Computed values

formula, space group, case, measured, theory, remark, result
HgMg2S6Zn3, "Cm, #8", "neutral V_{Zn} defect (site 3 of 3), 36-atom supercell", -, DD-r²SCANH, -, calculated widest gap near the Fermi level 2.785 eV; calculated gap between filled and empty levels 2.785 eV
AlGa4NP4, "P1, #1", -, -, MACE-MPA-0+D3(BJ) (machine-learned potential), -, longitudinal speed of sound in a polycrystal 6.070 km/s; transverse speed of sound in a polycrystal 3.276 km/s; elastic Debye temperature 415.8 K
AgH4KTl2, "Imm2, #44", -, -, WC, -, volume 17.9 Å³ per atom
wolframite-type NiMoO4, P2/c, -, "NiMoO4 (C2/m): ordered moment 1.45 μB (for Ni, 1.5 K, neutron powder diffraction)", r²SCAN+rVV10, not the ground state, largest spin moment on one atom 1.649 μB